Calculated properties

r²SCAN predicts that HgAuY4 in P4/mmm has a cell volume per atom of 27.8 Å^3/atom.
DFT-LDA gives AlGa in R-3m (-1% biaxial strain in the (0001) plane) (remark: doubtful: the k-mesh, or the interpolation on it, may be too coarse) a cell volume per atom of 16.2 Å^3/atom.
PET-OMat-S (machine-learned potential) predicts that VNb2N3 in I4/mmm has a cell volume per atom of 10.5 Å^3/atom.
GGA-PBEsol gives ZrCoSi3 in Cmmm a cell volume per atom of 14.7 Å^3/atom.
SCAN+rVV10 gives AuZn3 in Pmm2 a cell volume per atom of 14.4 Å^3/atom. Experiment gives AuZn3 (Pm-3n) a volume of 15.43 Å³/atom (diffraction).
HSE gives Cd2SiGeP3Bi in P1 a cell volume per atom of 24.4 Å^3/atom.
HSE gives AuPdPt2Mg4 in R-3m a cell volume per atom of 16.1 Å^3/atom.
r²SCAN predicts that CuPtO3 in R-3 has a cell volume per atom of 10.7 Å^3/atom.
MACE-MPA-0 (machine-learned potential) predicts that Pt2Ni3B2 in C2/m (at 4.5 GPa) has a cell volume per atom of 10.5 Å^3/atom.
GGA-PBEsol gives La4PTe2S in P2/m a cell volume per atom of 28.9 Å^3/atom.
MACE-MPA-0 (machine-learned potential) predicts that IrCo4Pt2 in R3m has a cell volume per atom of 13.2 Å^3/atom.
r2SCAN+rVV10 gives Al8Ni2Nb in Immm (+4.5% biaxial strain in the (100) plane) a cell volume per atom of 15.4 Å^3/atom.
MS-PBEl predicts that SnAu2Sb in P4/mmm (-1.6% uniaxial strain along [110]) has a cell volume per atom of 22.5 Å^3/atom.
rev-vdW-DF2 gives carbon dioxide (CO2) in R-3c a cell volume per atom of 14.2 Å^3/atom. When CO2 (Pa-3) is measured, the volume is 14.82 Å³/atom (150 K, diffraction).
r²SCAN predicts that Ag3Cu2NiSb2 in R3m has a cell volume per atom of 16.9 Å^3/atom.
rev-vdW-DF2 gives In2B3N3P2 in R3m a cell volume per atom of 11.9 Å^3/atom.